DFT results

monoclinic Ga2Al2NP3 in Pm, Sn at the Al position (site 1 of 4), 1 in 8 by MS1 (remark: doubtful: it includes the strain energy of another functional's geometry) -> ΔE_sub 2.6 eV
trigonal MgCdZn4O6 in P3, Ga at the Zn position (site 1 of 2), 1 in 12 by r²SCAN -> unit-cell parameter a 5.723 Å, unit cell dimension c 5.295 Å, average nearest-neighbor distance at the 4-coordinate dopant site 1.884 Å, per-atom volume change ΔV/V_0 0.547 %
orthorhombic Na3BaSr2AsSb2 in Amm2 by PET-MAD-S 1.6 (machine-learned potential) -> transverse sound velocity v_t of the polycrystalline aggregate 2.332 km s⁻¹, θ_D from the mean sound velocity 242.9 K
TiMo2 in I4/mmm, (110) surface, 8.8 Å film by DFT-LDA -> N(E) within ~0.2 eV of E_F 0.935 states/eV per atom
Pd5SnTe2 in I4/mmm by rVV10 -> c33 64.97 GPa, c44 34.53 GPa, ν (Hill average) 0.257
orthorhombic TaNi5 in Cmmm by PET-OMat-S (machine-learned potential) (remark: without LO-TO splitting) -> top zone-centre optical mode 265 1/cm
monoclinic Ag2In2SeTe3 in C2 by GGA-PBEsol -> bulk modulus B 46 GPa
scheelite-type strontium tungsten oxide (1 0 1) surface, 14.8 Å film by r²SCAN -> ionization potential (IP) 6.0 eV
orthorhombic ferrous selenate (1 0 0) surface in Pmn21, 11.9 Å film by HSE12 (remark: not the ground state; doubtful: the cell isn't fully relaxed) -> magnetic moment per atom 0.7 μB/atom
tetragonal HfCo2Al5 (1 0 0) surface in I4/mmm, 9.8 Å film by HSE -> theoretical band gap 0.0 eV
rhombohedral Ti3Co4Cu in R-3m, Pt at the Co position (next to 6 Co, 3 Cu and 5 Ti), 1 in 16 by r²SCAN (remark: doubtful: the cells may be in different spin or electronic states, so their differences needn't come from the stated change) -> ΔE_sub -2.8 eV
monoclinic In3Al2P5 in C2/m by SOGGA -> theoretical band gap 0.0 eV; vs expt.: In3Al2P5 (alloy, P63mc): band gap 2.23 eV (nanostructure, 300 K, photoluminescence)
tetragonal NaLiAl2Se4 in I-4 by GGA-PBEsol -> static dielectric constant κ 8
tetragonal Ti2TaNbC4 in P4mm, Hf at the Ti position (site 1 of 2), 1 in 8 by r²SCAN -> unit-cell parameter a 3.132 Å, unit cell dimension c 8.849 Å, average nearest-neighbor distance at the 6-coordinate dopant site 2.246 Å, per-atom volume change ΔV/V_0 1.264 %
triclinic Sb2SeTe2 in P-1 by MGGAC -> m_e* 0.18 m0
monoclinic HfGe3O8 in P2/m by r²SCAN -> unit-cell parameter a 4.511 Å, cell parameter along the b axis 2.964 Å, unit cell dimension c 9.072 Å